{"compound": "MnCoSe2", "space_group": "P-4m2", "system": "sheet, 3 layers", "method": "MVS", "average DOS within approximately ±0.2 eV of the Fermi level [states/eV per atom]": 0.735, "DOS spin polarization near EF [%]": -15.51, "maximum atom-resolved spin moment [μB]": 3.864}
{"compound": "MAX-phase CGaV2", "system": "iridium-for-gallium substitution (Ir_Ga), 1/8 substitution", "method": "r2SCAN+SOC", "energy of substitution [eV]": 0.37}
{"compound": "Nb3O8Ta", "space_group": "Immm, orthorhombic", "method": "MACE-MPA-0 (machine-learned potential)", "Voigt–Reuss–Hill shear modulus [GPa]": 72.53, "isotropic Young's modulus in the Voigt–Reuss–Hill (VRH) scheme [GPa]": 197.3, "Poisson's ratio from the Hill-averaged bulk and shear moduli": 0.360, "vL (polycrystal) [km s⁻¹]": 7.059, "vt (polycrystal) [km s⁻¹]": 3.297, "Debye temperature derived from elastic moduli [K]": 480.2}
{"compound": "scheelite-type barium tungsten oxide", "system": "hafnium-for-tungsten substitution (Hf_W), 1/4 substitution", "method": "PBEsol", "total magnetization of the cell [μB]": 2, "maximum atom-resolved spin moment [μB]": 0.379}
{"compound": "SSe2Zn3", "space_group": "P3m1, trigonal", "system": "neutral hydrogen interstitial defect (H_i), supercell size: 36 atoms, reference: pure elements", "method": "HSE06", "remark": "doubtful: it includes the strain energy of another functional's geometry", "formation enthalpy [eV]": 2.58}
{"compound": "InPt3Sr2Zn4", "space_group": "C222, orthorhombic", "system": "cadmium-for-zinc substitution (Cd_Zn) (site 1 of 3), 1/12 substitution", "method": "PET-OMat-S (machine-learned potential)", "energy of substitution [eV]": 0.44}
{"compound": "Ba2NbO4", "space_group": "I4/mmm, tetragonal", "method": "r2SCAN", "a-axis length [angstrom]": 4.107, "cell length c [angstrom]": 13.36, "density ρ [g cm⁻³]": 6.362, "average nearest-neighbor distance ⟨dNN⟩ [angstrom]": 2.231, "shortest interatomic distance [angstrom]": 2.050}
{"compound": "In5Nb2(1 0 0)", "space_group": "P4/mbm, tetragonal", "system": "d_slab = 15.0 Å", "method": "LDA", "average DOS within approximately ±0.2 eV of the Fermi level [states/eV per atom]": 0.684}
{"compound": "sodium tetrathiophosphate (Na3PS4)", "space_group": "Pmn21, orthorhombic", "method": "LDA", "remark": "doubtful: it includes the strain energy of another functional's geometry", "ΔHf [eV per atom]": -0.90}
{"compound": "PtCuAl4", "space_group": "C2/m", "system": "neutral Pt-on-Al antisite (next to 1 Cu and 3 Pt), 36-atom cell, from the pure elements", "method": "revTPSS", "remark": "doubtful: it includes the strain energy of another functional's geometry", "formation enthalpy [eV]": 0.84}
{"compound": "Al3CuSi2Zr3", "space_group": "P31m, trigonal", "system": "neutral antisite zirconium on the copper sublattice (Zr_Cu), periodic cell with 54 atoms", "method": "r2SCAN", "mean radial displacement of the defect's first coordination shell (positive outward) [angstrom]": 0.170, "maximum host-atom displacement [angstrom]": 0.403}
{"compound": "Al4Co3Ni", "space_group": "P4/mmm, tetragonal", "system": "neutral missing aluminum atom (v_Al) (next to 8 Co), periodic cell with 32 atoms", "method": "HSE12s", "remark": "doubtful", "total magnetization of the cell [μB]": 12.4}
{"compound": "Mg3Zr", "space_group": "P4/mmm, tetragonal", "method": "LDA", "average DOS within approximately ±0.4 eV of the Fermi level [states/eV per atom]": 0.631}
{"compound": "ZnAl2Se4", "space_group": "Fd-3m", "method": "vdW-DF", "ΔHf [eV per atom]": -0.86}
{"compound": "Ba4GaSn8TlZn6", "space_group": "I-42m, tetragonal", "method": "SOGGA11", "average DOS within approximately ±0.4 eV of the Fermi level [states/eV per atom]": 0.296, "mixing energy relative to Ba2Zn3GaSn4 and Ba2Zn3TlSn4 in the P-4m2 structure [meV/atom]": -1.398}
{"compound": "PbSnTe2(11-20)", "space_group": "R3m, rhombohedral", "system": "d_slab = 4.4 Å", "method": "r2SCAN", "E_surf [J/m2]": 0.23}
{"compound": "Al4Se2SiSn", "space_group": "I-4, tetragonal", "method": "r2SCAN", "volume per atom [Å3/atom]": 25.1}
{"compound": "Ca6NSSn2", "space_group": "Fm-3m, cubic", "system": "aluminum-for-tin substitution (Al_Sn), 1/8 substitution", "method": "r2SCAN", "average DOS within approximately ±0.4 eV of the Fermi level [states/eV per atom]": 0.470}
{"compound": "ScHfRhZn", "space_group": "P4mm", "method": "r2SCAN", "average DOS within approximately ±0.4 eV of the Fermi level [states/eV per atom]": 0.633}
{"compound": "NbO5V", "space_group": "P4/nmm, tetragonal", "system": "neutral missing vanadium atom (Va_V), supercell size: 28 atoms, reference: pure elements", "method": "PBEsol", "formation enthalpy [eV]": 16.31}
{"compound": "CaS3Sn2(1 1 0)", "space_group": "I4/mmm, tetragonal", "system": "d_slab = 5.7 Å", "method": "r2SCAN+SOC", "theoretical direct band gap [eV]": 1.928}
{"compound": "AsCaFRh(1 0 1)", "space_group": "P4/nmm, tetragonal", "system": "d_slab = 10.8 Å", "method": "HSE06", "theoretical VBM–CBM gap [eV]": 0.00}
{"compound": "orthorhombic SrSnO3", "space_group": "Pnma", "method": "HSE12s", "theoretical VBM–CBM gap [eV]": 3.95, "experiment": "optical gap = 4.06 eV (perovskite)"}
{"compound": "WReS4", "system": "Se substituting for S (site 3 of 4) in a sheet, 1 in 24", "method": "HISS+SOC", "remark": "doubtful", "theoretical widest DOS gap near the Fermi level EF [eV]": 0.768}
{"compound": "B-ditantalum pentoxide", "system": "selenium-for-tantalum substitution (Se_Ta), 1/12 substitution", "method": "PBEsol", "theoretical widest DOS gap near the Fermi level EF [eV]": 2.382, "theoretical energy separation between the highest filled and lowest empty states [eV]": 0.000, "experiment": "undoped Ta2O5 (phase not stated): band gap = 3.85 eV (crystalline)"}
{"compound": "cubic perovskite BaFeO3", "system": "tin-for-iron substitution (Sn_Fe), 1/8 substitution", "method": "PBEsol+DMFT", "largest persistent d-electron local moment in the paramagnet [μB]": 4.172, "max. d-shell μ_inst [μB]": 4.273}
{"compound": "Ag7In2Ga2Sn", "space_group": "Cmmm", "system": "Pt substituting for Ag (next to 8 Ag and 4 Sn), 1 in 14", "method": "BEEF-vdW", "average DOS within approximately ±0.4 eV of the Fermi level [states/eV per atom]": 0.314}
{"compound": "Bi2In6Ni(10-10)", "space_group": "P-62m, hexagonal", "system": "d_slab = 6.9 Å", "method": "PET-OMat-S (machine-learned potential)", "E_surf [J/m2]": 0.29}
{"compound": "Au2MgMn(1 1 0)", "space_group": "P4/mmm, tetragonal", "system": "d_slab = 4.5 Å", "method": "BLYP", "remark": "doubtful", "average DOS within approximately ±0.2 eV of the Fermi level [states/eV per atom]": 0.520, "DOS spin polarization near EF [%]": -31.33}
{"compound": "chalcopyrite CuAlS2", "space_group": "I-42d", "system": "Te substituting for S, 1 in 16", "method": "HSE06", "theoretical widest DOS gap near the Fermi level EF [eV]": 2.747, "theoretical energy separation between the highest filled and lowest empty states [eV]": 2.747, "experiment": "undoped CuAlS2 (I-42d): band gap = 3.5 eV (optical absorption and thermoreflectance)"}
{"compound": "Cs2NiPt2Se4", "space_group": "Fmmm, orthorhombic", "method": "r2SCAN", "reciprocal of the direction-averaged inverse hole effective mass [m₀]": 1.249}
{"compound": "Co4Hf2ScSi4", "space_group": "C2/m, monoclinic", "system": "zirconium-for-hafnium substitution (Zr_Hf), 1/6 substitution", "method": "r2SCAN", "energy of substitution [eV]": 0.00}